With DFT (r2SCAN), we obtain for hexagonal RbKO [#189] a magnetic moment per atom of 0.00 Bohr magnetons per atom.
With r2SCAN+rVV10, we obtain for tetragonal WO3 [#130] a magnetic moment per atom of 0.00 Bohr magnetons per atom.
With DFT (r2SCAN), we obtain for rhombohedral Li2NiMn3O8 [#166] a magnetic moment per atom of 0.50 Bohr magnetons per atom. When LiNi0.5Mn1.5O4 (cation-ordered cubic spinel, P4332) is measured, the saturation moment per atom is 0.4571 μB (powder, 2 K, VSM magnetization isotherm).
Calculations on BaCd2ZnSe4 [I-42m] with r2SCAN+rVV10 yield a magnetic moment per atom of 0.00 Bohr magnetons per atom.
With DFT (r2SCAN), we obtain for cubic Na2TlAs [#225] a magnetic moment per atom of 0.00 Bohr magnetons per atom.
Calculations on VS [P63/mmc] with r2SCAN+rVV10 yield a magnetic moment per atom of 0.00 Bohr magnetons per atom.
With DFT (r2SCAN), we obtain for monoclinic RbAu2TaTe4 [#3] a magnetic moment per atom of 0.00 Bohr magnetons per atom.
Calculations on hexagonal CsK2 [#194] with DFT (PBE) yield a magnetic moment per atom of 0.00 Bohr magnetons per atom.
Calculations on monoclinic Mo3O3Cl11 [#8] with r2SCAN+U+rVV10 (remark: the magnetic order is undecided) yield a magnetic moment per atom of 0.06 Bohr magnetons per atom.
Calculations on cubic LuNi4InSi [#216] with DFT (r2SCAN) yield a magnetic moment per atom of 0.00 Bohr magnetons per atom.
With DFT (PBEsol), we obtain for Na2PtPb [P63/mmc] a magnetic moment per atom of 0.00 Bohr magnetons per atom.
Calculations on monoclinic AlBr3 [#14] with r2SCAN+D4 yield a magnetic moment per atom of 0.00 Bohr magnetons per atom.
Calculations on tetragonal KMn2P2 [#139] with hybrid DFT (HSE06) yield a magnetic moment per atom of 0.00 Bohr magnetons per atom.
Calculations on NaLi5B2N4 [P2/m] with DFT (r2SCAN) yield a magnetic moment per atom of 0.00 Bohr magnetons per atom.
With DFT (r2SCAN), we obtain for hexagonal LaCoN [#194] a magnetic moment per atom of 0.00 Bohr magnetons per atom.
Calculations on orthorhombic CrHSeS [#74] with DFT (PBE) yield a magnetic moment per atom of 0.00 Bohr magnetons per atom.
Calculations on orthorhombic Ce2ScB5 [#51] with DFT (PBE) yield a magnetic moment per atom of 0.00 Bohr magnetons per atom.
With r2SCANh, we obtain for tetragonal Li4CuAlSe4 [#111] a magnetic moment per atom of 0.00 Bohr magnetons per atom.
With DFT (r2SCAN), we obtain for NaCl3 [Pc] a magnetic moment per atom of 0.00 Bohr magnetons per atom.
Calculations on rhombohedral NiMnF6 [#148] with r2SCAN+U yield a magnetic moment per atom of 0.62 Bohr magnetons per atom. Experimentally, it has a saturation moment per atom of 0.569 μB (LiSbF6 type, 4.2 K, magnetization vs 1/H).
With DFT (r2SCAN), we obtain for orthorhombic Cs2Pt [#62] a magnetic moment per atom of 0.00 Bohr magnetons per atom.
With DFT (r2SCAN), we obtain for monoclinic GdC4 [#14] a magnetic moment per atom of 0.00 Bohr magnetons per atom.
Calculations on monoclinic CaCrF5 [#15] with DFT (r2SCAN) yield a magnetic moment per atom of 0.00 Bohr magnetons per atom.
Calculations on orthorhombic K2CuAlC6 [#74] with DFT (r2SCAN) yield a magnetic moment per atom of 0.00 Bohr magnetons per atom.